hexagonal ErNiAs (#194) by DFT (PBE) => lattice parameter along the a axis 4.045 Å, lattice parameter c 15.12 Å
monoclinic NbWMoS6 (#8), +1% biaxial strain in the (100) plane by PBE+D3(BJ) => lattice parameter along the a axis 11.88 Å, b-axis lattice constant 3.243 Å, lattice parameter c 9.563 Å, density ρ 5.894 g/cm3, mean nearest-neighbor separation 2.409 Å, minimum first-shell distance around W 2.392 Å
trigonal In3Ga2AlP6 (#156), -2.4% biaxial strain in the (0001) plane by DFT (PBEsol) => lattice parameter along the a axis 3.908 Å, lattice parameter c 19.93 Å, density ρ 4.389 g/cm3, mean nearest-neighbor separation 2.394 Å, minimum first-shell distance around Ga 2.339 Å, distance from gallium to the furthest atom in its first coordination sphere 2.382 Å
LiMg14SbO16 (P4/mmm), +1.5% biaxial strain in the (110) plane by DFT (PBEsol) => lattice parameter along the a axis 8.586 Å, lattice parameter c 4.346 Å, density ρ 3.759 g/cm3, mean nearest-neighbor separation 2.071 Å, minimum first-shell distance around Sb 2.173 Å, distance from antimony to the furthest atom in its first coordination sphere 2.245 Å
Ta2Si3C5 (P3m1) by DFT (PBE) => lattice parameter along the a axis 3.198 Å, lattice parameter c 13.56 Å, density ρ 6.998 g/cm3, mean nearest-neighbor separation 1.959 Å, minimum first-shell distance around Ta 2.037 Å, distance from tantalum to the furthest atom in its first coordination sphere 2.169 Å
InGaCuO4 (R3m), +1.5% uniaxial strain along [11-20] by DFT (PBE) => lattice parameter along the a axis 3.419 Å, lattice parameter c 24.80 Å, density ρ 6.121 g/cm3, mean nearest-neighbor separation 1.994 Å, minimum first-shell distance around Cu 1.987 Å, distance from copper to the furthest atom in its first coordination sphere 2.149 Å
beta-Cu2P2O7 (C2/m), at 3 GPa by DFT (PBEsol) => lattice parameter along the a axis 6.820 Å, b-axis lattice constant 8.079 Å, lattice parameter c 4.517 Å, density ρ 4.253 g/cm3, mean nearest-neighbor separation 1.600 Å, minimum first-shell distance around O 1.519 Å [observed: Cu2P2O7 (C2/c) at ambient pressure: density 4.15 g/cm³]
tetragonal PdNiGeSi (#99) by DFT (PBEsol) => lattice parameter along the a axis 3.302 Å, lattice parameter c 4.929 Å, density ρ 8.211 g/cm3, mean nearest-neighbor separation 2.367 Å, minimum first-shell distance around Ge 2.361 Å, distance from germanium to the furthest atom in its first coordination sphere 2.809 Å
monoclinic HfZr2TiSi8 (#8) by DFT (PBE) => lattice parameter along the a axis 7.328 Å, b-axis lattice constant 7.301 Å, lattice parameter c 7.467 Å, density ρ 5.432 g/cm3, mean nearest-neighbor separation 2.551 Å, conventional-cell β 104.2 deg
beta-FeB4O7 by PBE+U => lattice parameter along the a axis 10.93 Å, b-axis lattice constant 6.653 Å, lattice parameter c 5.233 Å [observed: a = 10.883 Å (single crystal, single-crystal diffraction, on the paper's own axes)]
CaCu5-type SrCu5 by r2SCAN meta-GGA => lattice parameter along the a axis 5.244 Å, lattice parameter c 3.968 Å, density ρ 7.125 g/cm3, mean nearest-neighbor separation 2.584 Å, minimum first-shell distance around Cu 2.495 Å, distance from copper to the furthest atom in its first coordination sphere 2.622 Å [observed: a = 5.261, c = 4.058 Å (diffraction)]
tetragonal Pb2HfRuO6 (#123), at 9 GPa by DFT (PBE) => lattice parameter along the a axis 4.009 Å, lattice parameter c 8.041 Å, density ρ 10.15 g/cm3, mean nearest-neighbor separation 2.150 Å, minimum first-shell distance around Ru 1.960 Å, distance from ruthenium to the furthest atom in its first coordination sphere 2.004 Å
NbV2Pd5Ni4 (Pmmn) by DFT (PBE) => lattice parameter along the a axis 5.351 Å, b-axis lattice constant 12.99 Å, lattice parameter c 4.705 Å
Al2PAs (R3m) by DFT (PBEsol) => lattice parameter along the a axis 3.942 Å, lattice parameter c 19.32 Å, density ρ 3.064 g/cm3, mean nearest-neighbor separation 2.393 Å
Pb4Ti2Sb2O13 (Imm2), -1.5% biaxial strain in the (100) plane by DFT (PBE) => lattice parameter along the a axis 7.504 Å, b-axis lattice constant 7.365 Å, lattice parameter c 10.43 Å, density ρ 7.925 g/cm3, mean nearest-neighbor separation 2.057 Å, minimum first-shell distance around Pb 2.310 Å
monoclinic TaNb2N3 (#12) by DFT (PBE) => lattice parameter along the a axis 5.451 Å, b-axis lattice constant 9.309 Å, lattice parameter c 5.409 Å, density ρ 10.45 g/cm3, mean nearest-neighbor separation 2.184 Å, conventional-cell β 108.8 deg
Al2InGaO6 (P-3m1) by DFT (PBE) => lattice parameter along the a axis 3.192 Å, lattice parameter c 11.96 Å, density ρ 5.260 g/cm3, mean nearest-neighbor separation 1.933 Å, minimum first-shell distance around Ga 2.086 Å, distance from gallium to the furthest atom in its first coordination sphere 2.086 Å
tetragonal PbTiO3 (P4mm), at 4 GPa by r2SCAN meta-GGA => lattice parameter along the a axis 3.891 Å, lattice parameter c 4.047 Å, density ρ 8.215 g/cm3, mean nearest-neighbor separation 2.013 Å, minimum first-shell distance around O 1.800 Å, distance from oxygen to the furthest atom in its first coordination sphere 1.964 Å [observed: PbTiO3 (P4mm) at ambient pressure: density 7.9 g/cm³ (single crystal); PbTiO3 (tetragonal perovskite, P4mm) at ambient pressure: a = 3.902, c = 4.156 Å (single crystal, 298 K, neutron diffraction)]
orthorhombic Cu6SnSi (#25), -1.2% uniaxial strain along [010] by DFT (PBEsol) => lattice parameter along the a axis 4.149 Å, b-axis lattice constant 5.406 Å, lattice parameter c 4.532 Å, density ρ 8.626 g/cm3, mean nearest-neighbor separation 2.525 Å, minimum first-shell distance around Cu 2.479 Å
stannite copper manganese tin sulfide (#121) by DFT (PBEsol) => lattice parameter along the a axis 5.418 Å, lattice parameter c 10.69 Å, density ρ 4.542 g/cm3, mean nearest-neighbor separation 2.306 Å [observed: a = 5.548, c = 10.844 Å (single crystal, 293 K, single-crystal X-ray diffraction), density 4.32 g/cm³ (tetragonal, X-ray density)]
tetragonal BST50 (#123) by DFT (PBE) => lattice parameter along the a axis 3.988 Å, lattice parameter c 7.972 Å, density ρ 5.456 g/cm3, mean nearest-neighbor separation 2.146 Å, minimum first-shell distance around O 1.951 Å, distance from oxygen to the furthest atom in its first coordination sphere 2.035 Å
orthorhombic In2TeP (#74), at 2 GPa by r2SCAN+D3(BJ) => lattice parameter along the a axis 6.904 Å, b-axis lattice constant 7.060 Å, lattice parameter c 8.307 Å, density ρ 6.369 g/cm3, mean nearest-neighbor separation 2.745 Å, minimum first-shell distance around P 2.679 Å
orthorhombic In3GaP2As2 (#25) by DFT (PBEsol) => lattice parameter along the a axis 4.139 Å, b-axis lattice constant 4.153 Å, lattice parameter c 11.80 Å, density ρ 5.125 g/cm3, mean nearest-neighbor separation 2.515 Å
orthorhombic Ba3HfTi2O9 (#38), +1% uniaxial strain along [001] by DFT (PBE) => lattice parameter along the a axis 4.074 Å, b-axis lattice constant 17.36 Å, lattice parameter c 5.855 Å, density ρ 6.658 g/cm3, mean nearest-neighbor separation 2.133 Å, minimum first-shell distance around Hf 2.042 Å